Bi2FeAlO6 in R3, (11-20) plane strained biaxially by +1.6% by MACE-MPA-0 (machine-learned potential) -> E_strain 3.413 meV atom⁻¹, mean in-plane stress σ∥ (positive = tensile) 2.671 GPa
Pb2FeBiO6 in Fm-3m by TPSS (remark: not the ground state; doubtful) -> electronic density of states near the Fermi level (within about 0.2 eV) 0.164 states/eV per atom, electron spin polarization in an energy window around EF -75.43 %
MgCd2SnO4 in Amm2, +2% [010] uniaxial strain, lateral dimensions fixed by LAK -> directionally averaged hole effective mass (harmonic mean) 0.760 m0
L10 FePt in P4/mmm, +0.5% biaxial strain in the (001) plane by LDA -> total magnetic moment per atom 1.5 Bohr magnetons per atom; vs measured: unstrained FePt (P4/mmm): net moment 1.7 μB/atom
Al2GaP2As in P3m1 by GFN1-xTB (tight binding) -> atomic volume 22 Å3/atom
MnFe2Pt3Ni6 in Pmm2, (100) plane strained biaxially by +2.4% by GGA-PBEsol -> total magnetic moment per atom 1.2 Bohr magnetons per atom
InAl5 in P2/m, under uniaxial strain of +2.4% in the [001] direction by GGA-PBE -> atomic volume 19 Å3/atom
θ-TaN in P-6m2 by r2SCAN+SOC -> electronic density of states near the Fermi level (within about 0.2 eV) 0.019 states/eV per atom
FePtNi2 in P3m1 by MACE-MPA-0 (machine-learned potential) -> bulk modulus B 195 GPa
ZrPtPd2Ge2 in P2/m by r²SCAN -> electronic density of states near the Fermi level (within about 0.4 eV) 0.556 states/eV per atom
HfSiO4 in P2 by HSE -> calculated energy band gap 6.4 eV; vs measured: HfSiO4 (amorphous): band gap 6.0 eV
ordered PtGe0.5Si0.5 in Pmma, (001) plane strained biaxially by -1% by GGA-PBEsol -> mean in-plane stress σ∥ (positive = tensile) -2.917 GPa
NiAg in R-3m by EAM (force field) -> atomic volume 15 Å3/atom
rock-salt CsBr in Fm-3m, pressurized to 1 GPa by GGA-PBE -> mean electronic dielectric constant ε∞ 2.615; vs measured: CsBr (Pm-3m) at ambient pressure: electronic permittivity 2.8
Cu3Au-type ScIr3 by GGA-PBEsol (remark: without LO-TO splitting) -> highest optical phonon frequency at Γ 264 1/cm
HfSnW2N4O4 in Cm by PET-OMat-S (machine-learned potential) -> atomic volume 14 Å3/atom
alpha-Zr in P63/mmc, +1% biaxial strain in the (10-10) plane by EAM (force field) -> E_strain 2.200 meV atom⁻¹, mean in-plane stress σ∥ (positive = tensile) 1.501 GPa
Mn5O8 in C2/m by r²SCAN -> largest single-site spin moment (m_max) 4.191 μB; vs measured: ordered moment 2.4 μB (for Mn, 9 K, neutron powder diffraction)
ordered Sc0.8In0.2N in I4/m, (001) plane strained biaxially by -1% by r²SCAN -> out-of-plane strain normal to (001) 0.671 %
ordered Sn0.5Ge0.25Si0.25 in R3m by GGA-PBE -> atomic volume 29 Å3/atom
NbBSi2 in R3m, +3% biaxial strain in the (0001) plane, other dimensions held by GGA-PBEsol -> mean nearest-neighbour (NN) spacing 2.331 Å, shortest Nb–X distance (X in the first shell) 2.327 Å, largest Nb–ligand distance in the first coordination shell 2.750 Å
SnO in Pmn21 by rev-vdW-DF2 (remark: without LO-TO splitting) -> highest optical phonon frequency at Γ 473 1/cm
Ge2CO2 in I-4m2, (001) plane strained biaxially by -1% by PBE+D3 -> calculated energy band gap 1.5 eV
ZnGeSi2O7 in C2 by mBJ (remark: doubtful) -> directionally averaged hole effective mass (harmonic mean) 2.696 m0